Simulation summary

LiCaBr3 in Pm-3m was studied in GW (G0W0@LDA), where its theoretical energy band gap equals 4.95 eV.
Within DFT (PBEsol), SnHfO4 in No. 65 (shear strain of +3% between the [010] and [001] directions) is found to have a total energy per atom referenced to zero strain of 3.193 meV atom⁻¹ and a shear stress τ of 2.766 GPa.
Ti2CN in P4/mmm (at 4 GPa) was studied in DFT (PBEsol), where its lowest optical-branch frequency at the BZ center (negative for an imaginary mode) equals 301.9 cm-1.
Na5In3O4 in No. 12 was studied in DFT (PBE), where its density ρ equals 3.871 g/cc, its average nearest-neighbor distance ⟨dNN⟩ equals 2.269 angstrom, its length of lattice vector a equals 8.451 angstrom, its b-axis length equals 8.525 angstrom, its unit cell dimension c equals 6.516 angstrom and its conventional unit cell angle β equals 106.9 °.
InSc6YN8 in No. 65 was studied in r2SCAN meta-GGA, where its hole effective mass (harmonic mean over directions) equals 0.415 m₀.
Within DFT (PBEsol), Ge4Si in R-3m is found to have a bulk modulus B0 of 73 GPa.
Within DFT (PBE), ordered W0.5Mo0.5N in No. 44 is found to have a DOS near EF (about ±0.4 eV) of 0.552 states/eV per atom and an energy measured from that of the P-6m2 ordering with an unlike-pair fraction of 25% of 4.491 meV atom⁻¹.
CaH2 in No. 225 was studied in DFT (PBEsol), where its cell volume per atom equals 12.9 Å³/atom. In the lab, CaH2 (Pnma) shows a volume of 12.23 Å³/atom (293 K, diffraction).
Within CHGNet 0.3.0 (machine-learned potential), IrSr3LiO6 in No. 167 (biaxial ε∥ = -0.5%, (0001) plane) is found to have a total energy per atom referenced to zero strain of 0.335 meV atom⁻¹ and an average of the two in-plane principal stresses (tension taken as positive) of -0.793 GPa.
Within DFT (PBE), CuPt-ordered GaP0.5As0.5 (+1.6% uniaxial deformation along [0001]) is found to have a length of lattice vector a of 3.967 angstrom, a unit cell dimension c of 19.80 angstrom, a density ρ of 4.529 g/cc, an average nearest-neighbor distance ⟨dNN⟩ of 2.424 angstrom, a smallest first-neighbour distance of gallium of 2.408 angstrom and a maximum distance from Ga to its first-shell neighbors of 2.511 angstrom.
rock-salt HfC was studied in DFT (PBEsol), where its cell volume per atom equals 12.3 Å³/atom.
Within PET-OMat-S (machine-learned potential), ordered In0.75Al0.25P in No. 8 is found to have a cell volume per atom of 24.9 Å³/atom.